DFT results

Ta5CrC6 [C2/m] | DFT (PBEsol) | density of states within about 0.4 eV of the Fermi level 0.406 states/eV per atom | spin polarisation near the Fermi level 16.92 % | largest spin moment on one atom 1.826 μB
Se [Pm-3m], +1.2% (001) biaxial strain | MACE-MPA-0 (machine-learned potential) | volume 23.7 Å³/atom [experiment: unstrained Se (P21/c): volume 30.28 Å³/atom (diffraction)]
Cs5Fe2MnO6 [I-42d] | PBE+U | lattice constant a 8.976 Å | lattice constant c 16.47 Å
Sc4AlGaN6 [C2/m] | SevenNet-l3i5 (machine-learned potential) | volume 10.7 Å³/atom
GeSi3 [Cmcm], +3% uniaxial strain along [001] | HSE06@PBE | computed band gap 0.79 eV
MoW2S9 [Cmmm] | HSEsol | computed band gap 0.00 eV
B4P2AsSb [R3m] | PBE+D4 | computed band gap 0.40 eV
SnGeS4 [P3m1] | r²SCAN+D3(BJ) (remark: doubtful) | hole mass (harmonic mean over directions) 0.813 m_e
SnWSeTe3 [P3m1], at p = 1 GPa | rev-vdW-DF2 | change in volume -2.747 %
ScBiAl2O6 [R3], under uniaxial strain of +0.8% in the [0001] direction | mBJ | computed band gap 4.00 eV
rutile MnF2 [P42/mnm] | MACE-MPA-0 (machine-learned potential) (remark: not the ground state) | volume 13.9 Å³/atom [experiment: volume 13.11 Å³/atom (diffraction)]
Mn2TeSe [P3m1], FM | DFT (PBEsol) | volume 27.3 Å³/atom
Cs6NiO4 [P63mc] | PBE+U | magnetic moment 0.18 μB/atom
CrNbCSi [R3m], -2.4% (0001) biaxial strain | PET-OMat-S (machine-learned potential) | volume 12.4 Å³/atom
GaS, sheet, +3% uniaxial strain in its plane, at right angles to a shortest lattice vector | PBE0@PBE | computed band gap 3.62 eV
RbCoMnF6 [C2/m] | DFT (r2SCAN) | magnetic moment 0.33 μB/atom
CuAu-I-type Ga2AsSb | RPBE | volume 27.8 Å³/atom
WSSe, 2D form, biaxial in-plane strain ε = +2.4% | DFT (r2SCAN) (remark: without LO-TO splitting) | highest zone-center phonon 408 cm-1
MnP-type PtSi, -4.5% (001) biaxial strain | DFT (PBEsol) | lattice constant a 5.334 Å | lattice constant b 3.445 Å | lattice constant c 6.213 Å | density 12.98 g/cm³ | mean distance to the nearest neighbour 2.399 Å | shortest distance from Si to its first shell of neighbours 2.399 Å [experiment: PtSi (Pnma): a = 5.577, b = 3.587, c = 5.916 Å (diffraction, on the paper's own axes); unstrained PtSi (MnP type, Pnma): density 12.394 g/cm³ (X-ray density)]
Hf2Zr5N7 [C2/m], -1.2% (010) biaxial strain | DFT (PBE) | density of states within about 0.4 eV of the Fermi level 0.315 states/eV per atom | energy relative to the unstrained cell 5.321 meV/atom | mean in-plane stress, positive in tension -6.174 GPa
Cu2InGaO4 [P-3m1] | DFT (LDA) | electron effective mass 0.45 m_e
Ag2InNbO5 [P4mm] | DFT (r2SCAN) (remark: doubtful: the gap is so narrow that the bands may be inverted) | hole mass (harmonic mean over directions) 2.830 m_e
Sc2GaPAs2 [P-6m2] | SevenNet-l3i5 (machine-learned potential) | lowest optical phonon at the zone centre (negative if imaginary) -43.77 cm⁻¹
ThTc2Si2 [I4/mmm], -1.6% (001) biaxial strain | DFT (r2SCAN) | density of states within about 0.2 eV of the Fermi level 0.920 states/eV per atom | energy relative to the unstrained cell 2.985 meV/atom | mean in-plane stress, positive in tension -1.556 GPa
zinc-blende InSb [F-43m] | DFT (PBE) | density 5.397 g/cm³ | mean distance to the nearest neighbour 2.870 Å | lattice constant a 6.628 Å | mean distance from the In site to its 4 nearest neighbours 2.870 Å [experiment: density 5.775 g/cm³ (cubic, 300 K), a = 6.479 Å (sphalerite, 298 K)]
Zr3CN2 [P-3m1] | DFT (PBEsol) | lattice constant a 3.254 Å | lattice constant c 7.943 Å | density 7.150 g/cm³ | mean distance to the nearest neighbour 2.284 Å | shortest distance from Zr to its first shell of neighbours 2.275 Å | longest distance from Zr to its first shell of neighbours 2.328 Å
SrTiO3 [P4mm] | revPBE (remark: without LO-TO splitting) | highest zone-center phonon 563 cm-1 [experiment: SrTiO3 (cubic perovskite, Pm-3m): highest zone-centre phonon 546 cm⁻¹ (earlier experimental reports)]
Sr2RuO2S2 [Imm2], -1% (001) biaxial strain | DFT (r2SCAN) | longest distance from S to its first shell of neighbours 3.366 Å | strain normal to the (001) plane 0.682 %
Ge5SiN8 [R-3m], +2.25% (11-20) biaxial strain | DFT (PBE) | volume 10.3 Å³/atom
SnO2 [Pccn] | DFT (PBE) | computed smallest direct gap 0.625 eV [experiment: SnO2 (P42/mnm): band gap 3.5 eV (approximate)]
Sr4ScNbSe8 [C2/m] | DFT (PBE) | shortest distance from Nb to its first shell of neighbours 2.552 Å | longest distance from Nb to its first shell of neighbours 2.586 Å
Al3Co4 [R-3m], using the Fe3Co4 cell parameters | DFT (PBE) | computed band gap 0.00 eV